DFT results

At the r2SCAN+rVV10 level, Ag3 P1 S4 [Pmn21] ((001) plane strained biaxially by +3.6%, remaining dimensions unchanged) shows a theoretical band gap of 1.30 eV. Measurements on unstrained Ag3 P1 S4 (Pmn21) find a band gap of 2.43 eV (powder, diffuse reflectance).
According to DFT-PBEsol, ilmenite-type NaNbO3 [R-3] has a density ρ of 4.252 g cm⁻³, an average nearest-neighbor distance of 1.986 angstrom, a lattice parameter along the a axis of 5.330 angstrom, a lattice parameter c of 15.61 angstrom and an avg. NN distance at the Nb site (6 neighbors) of 2.005 angstrom. As measured, NaNbO3 (R-3) has a = 5.343, c = 15.649 Å (time-of-flight powder neutron diffraction). As measured, NaNbO3 (orthorhombic, Pbcm) has a density of 4.55 g/cm³.
At the GW (G₀W₀@PBE) level, K1 Nb1 O2 S1 [P4mm] ((001) plane strained biaxially by +4.5%, remaining dimensions unchanged) shows a theoretical band gap of 2.67 eV.
At the DFT-PBEsol level, a freestanding sheet of Ge1 Sb2 Te4 (in the SnSb2Te4 lattice) shows an average nearest-neighbor distance of 2.977 angstrom, a thickness between the outermost atoms of 10.56 angstrom and an avg. NN distance at the Ge site (6 neighbors) of 2.971 angstrom.
At the DFT-PBE level, Ga1 In3 Pt2 [P-4m2] (1.5 GPa) shows a density of states N(E) averaged over approximately EF ± 0.2 eV of 0.402 states/eV per atom.
According to MEAM (force field), Cu3Au-type MnNi3 (-1% uniaxial strain parallel to [111]) has a strain energy Es of 0.848 meV atom⁻¹ and a uniaxial stress σ (positive in tension) of -2.410 GPa.
According to DFT-PBEsol, MnFe3 [P4/mmm] (+1% biaxial strain in the (100) plane) has a net spin moment of 1.80 μB/atom.
At the SevenNet-l3i5 (machine-learned potential) level, Hf1 O6 Pb2 Zr1 [R3m] shows a lowest optical phonon frequency at Γ (imaginary shown as negative) of -71.34 cm⁻¹.
At the MACE-MPA-0 (machine-learned potential) level, Fe2CoNi2 [I4mm] shows a lowest optical phonon frequency at Γ (imaginary shown as negative) of 111.1 cm⁻¹.
According to DFT-PBEsol, Cd2 S1 Te1 [P3m1] ((0001) biaxial strain, ε = -0.75%) has a lattice parameter along the a axis of 4.305 angstrom, a lattice parameter c of 7.172 angstrom, a density ρ of 5.547 g cm⁻³, an average nearest-neighbor distance of 2.586 angstrom, a minimum first-shell distance around Cd of 2.509 angstrom and a distance from cadmium to the furthest atom in its first coordination sphere of 2.801 angstrom.
According to DFT-r2SCAN, rocksalt SnP [Fm-3m] has a density of states N(E) averaged over approximately EF ± 0.2 eV of 0.308 states/eV per atom.
According to DFT-PBEsol, Ba3ZrTi2Se9 [P4mm] (+2.4% biaxial strain in the (100) plane) has a density of states N(E) averaged over approximately EF ± 0.4 eV of 0.241 states/eV per atom, a strain energy Es of 6.107 meV atom⁻¹ and an average in-plane normal stress (+ tensile, − compressive) of 1.627 GPa.
According to DFT-r2SCAN, Ga2O3 [R-3c] (on the lattice of Al2O3) has an elastic constant C33 of 529.3 GPa and an elastic constant C44 of 136.0 GPa.
According to DFT-HSE06, MoSeTe [P-6m2] (+1.5% uniaxial strain along [1-100]) has a theoretical direct gap Eg,dir of 0.988 eV.
According to DFT-PBEsol, Bi1 F4 Rb1 [R-3m] (remark: without LO-TO splitting) has a highest-frequency Γ mode without LO–TO splitting of 421 cm⁻¹.
At the WC level, PdSi [Fm-3m] (at 1.5 GPa) (remark: doubtful: it includes the strain energy of another functional's geometry) shows an enthalpy with the Pnma phase taken as zero of 471.4 meV atom⁻¹.